Calculated properties

- TiGeO4 (Cmmm): SevenNet-0 (machine-learned potential) volume 10.3 Å^3/atom
- 1T-PtTe2, -1% biaxial strain in the (0001) plane: OFR2 volume 24.5 Å^3/atom; vs lab value: unstrained PtTe2 (P-3m1): volume 24.43 Å³/atom (diffraction)
- V4InAlC2 (P-6m2), at 9 GPa: SOGGA volume 11.7 Å^3/atom
- AlB2InP4 (P3m1, no. 156), -1.5% biaxial strain in the (0001) plane: DFT (r2SCAN) volume 16.6 Å^3/atom
- Cu4Ga3Zn (R-3m, no. 166): PET-OMat-S (machine-learned potential) volume 13.6 Å^3/atom
- Au3In (Pmmn): SOGGA volume 17.6 Å^3/atom; vs lab value: volume 17.98 Å³/atom (diffraction)
- As2S3 (P-1, no. 2), -1% biaxial strain in the (001) plane: rev-vdW-DF2 volume 23.8 Å^3/atom; vs lab value: unstrained As2S3 (P-1): volume 24.42 Å³/atom (diffraction)
- Al6MoRu2 (Fmmm, no. 69), +0.5% biaxial strain in the (001) plane: DFT (r2SCAN) volume 14.3 Å^3/atom